Simulation summary

rock-salt scandium(III) nitride | CHGNet 0.3.0 (machine-learned potential) | Voigt–Reuss–Hill shear modulus: 66.86 GPa | polycrystalline Young's modulus (Hill): 177.5 GPa | c$_{11}$: 240.6 GPa | c$_{12}$: 136.7 GPa | c$_{44}$: 79.16 GPa | Voigt-Reuss-Hill Poisson ratio ν$_{VRH}$: 0.327
tetragonal Sn$_2$GeSiO$_8$ (I$\bar{4}$) | PBEsol | V/N: 10.1 A^3/atom
Be2TaScSi2 (P-3m1), at 4 GPa | PBEsol | a: 3.640 angstrom | c: 6.841 angstrom | ρ$_{calc}$: 6.350 g/cm^3 | nearest-neighbor distance averaged over all atoms: 2.294 angstrom | mean distance between the tantalum site and the 12 closest atoms: 2.665 angstrom
TcN (Fm-3m) | vdW-DF2 | V/N: 11.0 A^3/atom
Ni2ZnGe (Fm-3m), at 6 GPa | PBE | lowest q = 0 optical phonon frequency ν$_{opt}$ (minus sign if imaginary): 152.8 cm^-1
rhombohedral YScO$_3$ (yttrium orthoscandate) (R$\bar{3}$c) | r2SCANh | calculated E$_g$ (direct): 5.330 eV
In6P5As (Cm), -2% uniaxial strain along [001] | PBE | calculated E$_g$ (direct): 0.432 eV
trigonal ordered GaSe$_{0.75}$S$_{0.25}$ (P3m1), P3m1 ordered phase, 0% dissimilar pairs | PBEsol+D3 (remark: doubtful: it includes the strain energy of another functional's geometry) | E$_{form}$: -0.64 eV atom⁻¹
cubic Bi$_2$RuAlO$_6$ (Fm$\bar{3}$m) | PBEsol (remark: doubtful) | total magnetic moment per atom: 0.06 Bohr magnetons per atom
tetragonal Ni$_2$CuZn$_3$ (P4/mmm), -1% isotropic strain within the (110) plane | AM05 | calculated E$_g$: 0.00 eV
trigonal TaWN$_2$ (P3m1), +4.5% isotropic strain within the (0001) plane | SevenNet-0 (machine-learned potential) | V/N: 13.2 A^3/atom
monoclinic ordered Ga$_{0.25}$Al$_{0.75}$As (Cm), Cm ordered phase, 46% dissimilar pairs | PBEsol | E$_{form}$: -0.40 eV atom⁻¹
tetragonal CaNb$_2$O$_6$ (calcium metaniobate) (P4$_2$/mnm), -3.6% biaxial strain in (001), no Poisson relaxation | PBEsol | hole effective mass (harmonic mean over directions): 2.132 m_e | ΔE vs. the undeformed cell: 43.64 meV per atom | ⟨σ$_∥$⟩ (tension positive): -16.25 GPa
orthorhombic BaAl$_2$Si$_2$ (Pnma), -2.25% biaxial strain in (001), no Poisson relaxation | PBE | mean density of states in a window of roughly ±0.4 eV centred on E$_F$: 0.136 states/eV per atom
trigonal Pr$_2$CN$_2$O$_2$ (P$\bar{3}$m1), ε_[11$\bar{2}$0] = +1.5%, uniaxial | PBEsol | a: 3.854 angstrom | c: 8.186 angstrom | ρ$_{calc}$: 5.525 g/cm^3 | nearest-neighbor distance averaged over all atoms: 1.848 angstrom | minimum distance from Pr to its nearest neighbors: 2.307 angstrom | largest Pr–ligand distance in the first coordination shell: 2.326 angstrom [experiment: unstrained Pr2CN2O2 (P-3m1): a = 3.914, c = 8.332 Å (powder X-ray diffraction)]
rock-salt nickel monoxide | revPBE (remark: not the ground state) | mean density of states in a window of roughly ±0.2 eV centred on E$_F$: 0.353 states/eV per atom | mean Fermi velocity ⟨v$_F$⟩: 2.707 10⁵ m/s | degree of spin polarisation around E$_F$: 19.85 % | largest atomic spin magnetic moment: 1.568 μ_B [experiment: ordered moment = 1.94 μB (for Ni, at 2 K, by neutron diffraction, on a powder)]
trigonal Sn$_3$SeTe$_2$ (P$\bar{3}$m1), +2.4% isotropic strain within the (0001) plane | PBEsol | V/N: 30.0 A^3/atom
BN (boron nitride), ultrathin sheet | GLLB-SC | hole effective mass (harmonic mean over directions): 0.805 m_e
InBPAs (R3m) | PBE | a: 3.718 angstrom | c: 19.62 angstrom | ρ$_{calc}$: 4.910 g/cm^3 | nearest-neighbor distance averaged over all atoms: 2.223 angstrom | minimum distance from B to its nearest neighbors: 2.066 angstrom | largest B–ligand distance in the first coordination shell: 2.221 angstrom
CoRuNi (P3m1) | vdW-DF-cx | total magnetic moment per atom: 0.00 Bohr magnetons per atom
Ru2Co3Au3 (P4mm), +2% uniaxial strain along [100] | RPBE | mean density of states in a window of roughly ±0.2 eV centred on E$_F$: 1.071 states/eV per atom | degree of spin polarisation around E$_F$: -36.46 % | largest atomic spin magnetic moment: 1.909 μ_B
Mg₂AsBr (R3m), 2 GPa | HSE06@PBE | calculated E$_g$: 0.88 eV
trigonal YLuO$_3$ (P3m1), uniaxially strained by +2.4% along [0001], zero transverse strain | PBEsol (remark: doubtful) | ΔE vs. the undeformed cell: 3.965 meV per atom
rhombohedral Co$_3$Ag$_3$Sn$_2$ (R3m) | PBE | ρ$_{calc}$: 9.164 g/cm^3 | nearest-neighbor distance averaged over all atoms: 2.613 angstrom | a: 4.425 angstrom | c: 23.65 angstrom | Co-site bond distance averaged over the first neighbor shell: 2.933 angstrom